Computed values

Task: estimate the vdW-DF-cx result for Cu3SbSe3 (space group Pnma).
Answer: formation energy -0.10 eV per atom
As measured, it has a formation enthalpy of -164 kJ/mol, or -0.2428 eV/atom (298 K, EMF).

Task: estimate the HSE06+D3 result for BaGa2Ge2O8 (space group P21/c).
Answer: formation energy -2.15 eV per atom

Q: What does optB86b-vdW give for Au2 Ho1 (space group I4/mmm)?
A: The formation energy is -0.93 eV per atom.

Task: estimate the DFT (r2SCAN) result for Fe2 Ge3 (space group P-4c2).
Answer: formation energy 0.10 eV per atom

Task: estimate the DFT (r2SCAN) result for alpha-CsCl (space group Pm-3m).
Answer: computed minimum direct energy gap 5.92 eV
Experimentally, it has a band gap of 8.3 eV.

Task: estimate the optB86b-vdW result for eta′-Cu6Sn5.
Answer: polycrystalline shear modulus G 38.2 GPa, isotropic Young's modulus 99.9 GPa, polycrystalline Poisson's ratio ν 0.307, second-order elastic constant C11 145 GPa, second-order elastic constant C12 59.8 GPa and second-order elastic constant C13 57.2 GPa
In the lab, it shows a shear modulus of 32.68 GPa (293 K, from Young's modulus and Poisson's ratio measured in compression), a Young's modulus of 94.4 GPa (ultrasonic pulse-echo) and a Poisson's ratio of 0.31 (ultrasonic pulse-echo).

Q: What does r²SCANh give for Cr2 N1 (space group P-31m)?
A: The local spin moment on Cr is 2.57 μB.

Q: What does hybrid DFT (HSE06) give for orthorhombic I?
A: The mean atomic volume is 49.1 Å^3/atom.
Experimentally, it has a volume of 41.15 Å³/atom (100 K, diffraction).

Task: estimate the BLYP result for MnAl2O4 spinel (space group Fd-3m).
Answer: bulk modulus B0 172 GPa
As measured, it has a bulk modulus of 200 GPa (single crystal, Brillouin scattering).

Task: estimate the r²SCAN+D3 result for Eu3Fe5O12 (space group Ia-3d).
Answer: a 12.447 Å
Experimentally, it has a = 12.498 Å (garnet).

Q: What does DFT (PBE) give for Hg2 Pt1 (space group P4/mmm)?
A: The formation energy is -0.07 eV per atom.
Experiment gives Hg2 Pt1 (P4/mmm) a formation enthalpy of -44.4 kJ/mol (quoted).

Task: estimate the HSEsol result for Ca2Mg5Si8O22(OH)2 (space group C2/m) (remark: of the electrons alone, at long wavelengths).
Answer: refr. index 1.61 and optical anisotropy Δn 0.0287
In the lab, it shows a refractive index of 1.622 (tremolite, single crystal, at 589 nm, mean of the principal indices) and a size of the birefringence of 0.0265 (tremolite, single crystal).

Task: estimate the DFT (r2SCAN) result for TlInP2Se6 (space group P-1).
Answer: atomization energy per atom 3.02 eV per atom

Q: What does DD-RSH-CAM with spin-orbit coupling give for Ag1 Nb1 O3 (space group Pbcm) (geometry: r2SCAN)?
A: The computed energy band gap is 3.91 eV.
Experiment gives Ag1 Nb1 O3 (Pbcm) a band gap of 2.8 eV (polycrystal, UV-vis absorption).

Q: What does DFT (PBE) give for theta-CuAl2 (space group I4/mcm)?
A: The formation energy is -0.16 eV per atom.
When it is measured, the formation enthalpy is -40.2 kJ/mol (θ).

Q: What does B3LYP give for Au1 Hf1 (space group P4/nmm)?
A: The formation energy is -0.56 eV per atom.

Q: What does revPBE+D3 give for xenotime ErPO4?
A: The mean atomic volume is 11.8 Å^3/atom.
Measurements on it find a volume of 11.73 Å³/atom (diffraction).

Task: estimate the revPBE result for chalcopyrite CuInS2 (space group I-42d).
Answer: mean atomic volume 22.4 Å^3/atom
Measurements on it find a volume of 21.20 Å³/atom (diffraction).

Q: What does hybrid DFT (HSE06) give for B6 Nd1 (space group Pm-3m) (remark: 4f levels left out)?
A: The computed energy band gap is 0.00 eV.

Task: estimate the DFT (r2SCAN) result for rutile TiO2 (space group P4_2/mnm).
Answer: computed energy band gap 2.21 eV
In experiments on it, the band gap is 3.0 eV (rutile).

Q: What does rev-vdW-DF2 give for CdCl2-type FeCl2?
A: The formation energy is -0.86 eV per atom.
Measurements on FeCl2 (R-3m) find a formation enthalpy of -342 kJ/mol (trigonal).

Task: estimate the DFT (r2SCAN) result for D03 Mn3Si.
Answer: mean atomic volume 11.3 Å^3/atom
Experiment gives it a volume of 11.67 Å³/atom (diffraction).

Task: estimate the r²SCAN+D3 result for AlBr3 (space group P21/c).
Answer: mean atomic volume 32.7 Å^3/atom
Experiment gives it a volume of 34.16 Å³/atom (293 K, diffraction).

Task: estimate the hybrid DFT (HSE06) result for tetragonal scheelite BiVO4 (remark: of the electrons alone, at long wavelengths).
Answer: refr. index 2.43 and optical anisotropy Δn 0.170
When BiVO4 (phase not stated) is measured, the refractive index is 2.45 (at 670 nm, mean index).